Simulation summary

CsSnSe3 (P-1) by strained cells' stresses (r²SCAN+rVV10) -> longitudinal modulus M passed to AMSET 28 GPa
CaAg10Al2(012) surface (Fmmm, no. 69) by DFT (r2SCAN) -> surface energy per unit area 1.02 J m⁻²
Y8C3N (R-3m, no. 166) by DFT (PBEsol) -> formation energy from the elements -0.56 eV per atom
ZrNb2C (Cmmm, no. 65) by r²SCAN, from the optical spectrum -> conduction-electron plasma energy 4.00 eV
Sr6CaSn(BO3)6 (R-3, no. 148) by r²SCANh -> computed smallest direct gap 5.82 eV, theoretical density 4.30 g/cm^3, energy relative to the most stable decomposition products -5 meV atom⁻¹
SrCaGe (Pnma), temperature: 300, carriers: electrons, doping: 19 by AMSET in r²SCAN with spin-orbit coupling -> electron mobility at 300 K (AMSET) 113 cm²/(V s), S (AMSET, n_e = 10¹⁹ cm⁻³, T = 300 K) -183 μV/K, n-type PF_max at 300 K calculated with AMSET 11.1 μW/(cm K²)
monoclinic Ga2Se3 by a thermal average over PBEsol's bands (fitted to HSE06's, with spin-orbit coupling) -> electron conductivity effective mass (HSE06) 0.188 m_e, HSE06 hole conductivity mass m*_cond 0.569 m_e
NaLuO2 (R-3m, no. 166) by DFT (r2SCAN) -> V/N 13.1 Å3/atom
2H-MoSe2 by G0W0 from r²SCAN (with r²SCAN's spin-orbit coupling added) -> minimum vertical band gap from one-shot GW with spin-orbit coupling 1.70 eV, computed energy difference between the lowest direct and fundamental quasiparticle gaps (G₀W₀ including spin–orbit coupling) 0.36 eV
As2TeSe2 (C2/m, no. 12) by derived from AMSET without the carriers' screening of phonons (r²SCAN's bands fitted to HSE06's, with spin-orbit coupling), and from the phonons' Boltzmann equation (r²SCAN+rVV10) -> maximum p-type thermoelectric figure of merit at 600 K (κ_L scaled from 300 K) 0.51
Ba3Lu2O5Te (P4/mmm, no. 123) by DD-r²SCANH with spin-orbit coupling -> computed VBM–CBM gap 3.46 eV
Ni2FeSbO6 (R3) by r²SCAN+U, with HSE06's ε∞ -> largest squared coupling factor of the longitudinal thickness mode 1.1 %, maximum longitudinal piezoelectric voltage coefficient 27.4 mV m/N, max. harvester FoM e31,f²/ε 2.7 GPa, maximum thickness-shear electromechanical coupling coefficient k² 3.0 %
Zn2GeS4 (I-4, no. 82) by HSEsol (remark: without LO-TO splitting) -> highest optical phonon frequency at Γ 409 1/cm
MnVS3 (P-1) by DFT (r2SCAN) -> total magnetic moment per atom 0.00 μB per atom
Ga4SnO8 (C2/m, no. 12) by hybrid DFT (HSE06) -> formation energy from the elements -1.89 eV per atom
CsCl-type TbBi(111) surface by r²SCAN+rVV10 -> electron work function 3.86 eV
Rh5Ge3 (Pbam, no. 55) by DFT (r2SCAN) -> formation energy from the elements -0.47 eV per atom
α-Ga2O3 (R-3c, no. 167) by DFT (r2SCAN) -> V/N 9.6 Å3/atom; vs observed: Ga2O3 (C2/m): volume 10.44 Å³/atom (273 K, diffraction)
Mg2GaSbO6 (R3) by DD-r²SCANH with spin-orbit coupling -> computed VBM–CBM gap 6.62 eV
Al8SbP7 (F-43m) by DFT (r2SCAN) -> formation energy from the elements -0.64 eV per atom
SnSe2 (R-3m) by a thermal average over PBEsol's bands (fitted to HSE06's) -> electron conductivity effective mass (HSE06) 0.333 m_e
CaMnSi (P4/nmm, no. 129) by hybrid DFT (HSE06) -> computed VBM–CBM gap 0.43 eV
CaF2-type PtGa2 by DFT (r2SCAN) -> theoretical density 10.62 g/cm^3, energy relative to the most stable decomposition products -44 meV atom⁻¹, atomization energy per atom 4.41 eV per atom, total DOS at the Fermi energy 0.36 per eV per atom
Zr2TiC2 (C2/m) by DFT (r2SCAN) -> total magnetic moment per atom 0.00 μB per atom